Within r2SCAN+rVV10, Au2 F8 Sb1 [#12] is found to have a theoretical band gap Eg of 0.00 eV.
O6 P1 Sr1 V1 [#14] was studied in DFT-r2SCAN, where its theoretical band gap Eg equals 2.78 eV.
Cu2 I3 Rb1 [#63] was studied in r2SCAN+rVV10, where its theoretical band gap Eg equals 2.65 eV.
Within DFT-r2SCAN, ZnO (zinc monoxide) [#186] is found to have a theoretical band gap Eg of 1.15 eV. Experiment gives ZnO (phase not stated) a band gap of 3.37 eV (bulk literature value).
Within r2SCAN+U, Na3Li3Fe2F12 fluoride garnet is found to have a theoretical band gap Eg of 4.07 eV.
In1 Sb1 Te3 [#11] was studied in r2SCAN+rVV10, where its theoretical band gap Eg equals 0.00 eV.
Zr(SeO3)2 (zirconium selenite) [#14] was studied in DFT-r2SCAN, where its theoretical band gap Eg equals 4.33 eV.
La4Bi2O9 [P1] was studied in DFT-r2SCAN, where its theoretical band gap Eg equals 2.89 eV.
Within r2SCAN+rVV10, K2 S7 Sb4 [#15] is found to have a theoretical band gap Eg of 1.60 eV.
Within DFT-r2SCAN, O12 P3 Sn2 Tl1 [#167] is found to have a theoretical band gap Eg of 4.14 eV.
Zr4CO [Pnc2] was studied in DFT-r2SCAN, where its theoretical band gap Eg equals 0.00 eV.
Cr1 La1 O4 Sr1 [#107] was studied in r2SCAN+U, where its theoretical band gap Eg equals 2.47 eV.
BaY2F8 (BYF) [#12] was studied in DFT-r2SCAN, where its theoretical band gap Eg equals 7.98 eV.
F2 Hf1 O6 P2 [#164] was studied in r2SCAN+rVV10, where its theoretical band gap Eg equals 5.47 eV.
Within r2SCAN+rVV10, yttrium hypocarbide electride [#166] is found to have a theoretical band gap Eg of 0.00 eV. When it is measured, the band gap is 0 eV (metallic, no gap).
Br9 Cs3 Ho2 [#167] was studied in r2SCAN+rVV10 (remark: 4f levels left out), where its theoretical band gap Eg equals 4.49 eV.
Within DFT-r2SCAN, Tb(OH)2Cl [P21/m] (remark: 4f levels left out) is found to have a theoretical band gap Eg of 5.26 eV.
Within DFT-r2SCAN, Ag1 Au2 O4 [#88] is found to have a theoretical band gap Eg of 0.32 eV.
TbAs [Fm-3m] was studied in DFT-r2SCAN (remark: 4f levels left out), where its theoretical band gap Eg equals 0.00 eV.
Within r2SCAN+rVV10, BaCaZnP2 [Cmc21] is found to have a theoretical band gap Eg of 0.85 eV.
Within DFT-r2SCAN, Be1 Ge1 N2 [#122] is found to have a theoretical band gap Eg of 3.79 eV. As measured, Be1 Ge1 N2 (Pmc21) has a band gap of 4.9 eV (powder, diffuse reflectance).
H6 Li1 N3 Na2 [#84] was studied in DFT-r2SCAN, where its theoretical band gap Eg equals 3.10 eV.
Within DFT-r2SCAN, O6 Pd1 Sr3 Zn1 [#167] is found to have a theoretical band gap Eg of 2.46 eV.
Within DFT-r2SCAN, bowieite (dirhodium trisulfide) is found to have a theoretical band gap Eg of 0.46 eV. Experiment gives Rh2S3 (Pbcn) a band gap of 0.8 eV (300 K, thermal activation).
Within DFT-r2SCAN, Ge2 Pd2 Yb1 [#139] is found to have a theoretical band gap Eg of 0.00 eV. When Ge2 Pd2 Yb1 (I4/mmm) is measured, the band gap is 0 eV (a metal, no gap).
elpasolite-type (NH4)2NaCrF6 was studied in r2SCAN+U, where its theoretical band gap Eg equals 4.16 eV.
Within r2SCAN+rVV10, La1 Sb1 Te1 [#129] is found to have a theoretical band gap Eg of 0.00 eV.
Within DFT-r2SCAN, Ba5 Nb2 O11 [#15] is found to have a theoretical band gap Eg of 3.16 eV.
Within r2SCAN+rVV10, Ba2CaTe3 [P-3m1] is found to have a theoretical band gap Eg of 1.79 eV.
cubic tin(II) tungstate was studied in DFT-r2SCAN, where its theoretical band gap Eg equals 3.97 eV. In the lab, it shows an optical gap of 2.91 eV (β, powder, microcubes).
As1 Cd2 P3 Sn2 [#5] was studied in r2SCAN+rVV10, where its theoretical band gap Eg equals 0.60 eV.
Ti2VO4 [Fdd2] was studied in r2SCAN+U, where its theoretical band gap Eg equals 0.62 eV.